DFT results

crystal  symmetry  system  functional  remark  result  lab value
huanzalaite (magnesium tungstate)  -  -  PBE  -  high-frequency dielectric constant 4.33  -
KY(TeO3)2  Pnma  -  r2SCAN0  -  theoretical electronic band gap 5.27 eV  -
L12 Pt$_3$Lu  Pm-3m, no. 221  -  PBE+D3  -  lattice constant a 4.036 Å  a = 4.027 Å (X-ray powder diffraction)
Cs2SnI6  Fm-3m  on the r2SCAN+rVV10 structure  LC-ωPBE  -  theoretical electronic band gap 5.20 eV  -
orthopyroxene manganese metagermanate  -  -  HSE06+D3  D3 may have made this false  theoretical minimum direct band gap 2.79 eV  -
zinc-blende ZnSe  F-43m, no. 216  -  SCAN  -  bulk modulus K 66 GPa  bulk modulus = 62 GPa (zincblende, ultrasonic)
orthorhombic VPbO$_3$Cl  Pnma, no. 62  -  HSE06+D3  -  theoretical electronic band gap 3.28 eV  band gap = 2.25 eV (powder, diffuse reflectance)
CsGdCdSe3  Cmcm  -  r2SCAN+D3  -  lattice constant a 4.282 Å; unit-cell parameter b 15.844 Å; lattice constant c 11.163 Å  a = 4.278, b = 15.832, c = 11.155 Å (153 K, diffraction, on the paper's own axes)
perovskite potassium nickel trifluoride  Pm-3m, no. 221  -  optB88-vdW  -  cell volume per atom 13.0 A^3/atom  -
rhombohedral thallium bismuth telluride (TlBiTe$_2$)  R-3m, no. 166  -  PBEsol  -  ΔH$_f$ -0.27 eV per atom  -
hexagonal cesium arsenide (Cs$_3$As)  P6$_3$cm, no. 185  -  B3LYP  -  lattice constant a 11.298 Å; lattice constant c 11.563 Å  a = 10.783, c = 11.147 Å (single crystal, 293 K, single-crystal X-ray diffraction)
cubic uranium dioxide (UO$_2$)  Fm-3m, no. 225  -  B3LYP  -  isotropic shear modulus 85.0 GPa; polycrystalline Young's modulus E 223 GPa; polycrystalline Poisson's ratio ν 0.313; elastic constant C$_{11}$ 376 GPa; elastic constant C$_{12}$ 110 GPa; elastic constant C$_{13}$ 110 GPa  shear modulus = 83 GPa (293 K), Young's modulus = 180 GPa (fluorite), Poisson's ratio = 0.302 (cubic), C11 = 395 GPa (single crystal, 300 K), C12 = 116 GPa (fluorite, single crystal, 298 K)
rhombohedral sodium lutetium sulfide (NaLuS$_2$)  R-3m, no. 166  -  HSE06  -  lattice constant a 3.898 Å; lattice constant c 19.907 Å  a = 3.891 Å (X-ray diffraction)
orthorhombic GaTb$_4$SbS$_9$  Aea2, no. 41  -  LAK  -  cell volume per atom 23.1 A^3/atom  volume = 21.94 Å³/atom (293 K, diffraction)
alpha-diniobium carbide  Pnma, no. 62  -  HSE06+D3  -  lattice constant a 10.781 Å; unit-cell parameter b 3.036 Å; lattice constant c 4.896 Å  -
B2 AgMg  Pm-3m, no. 221  -  PBE  -  isotropic shear modulus 28.3 GPa; polycrystalline Young's modulus E 74.0 GPa; polycrystalline Poisson's ratio ν 0.308; elastic constant C$_{11}$ 80.7 GPa; elastic constant C$_{12}$ 56.0 GPa; elastic constant C$_{13}$ 56.0 GPa  C11 = 83.8 GPa (single crystal, 300 K, ultrasonic pulse-echo), C12 = 57.65 GPa (beta', single crystal, 200 K)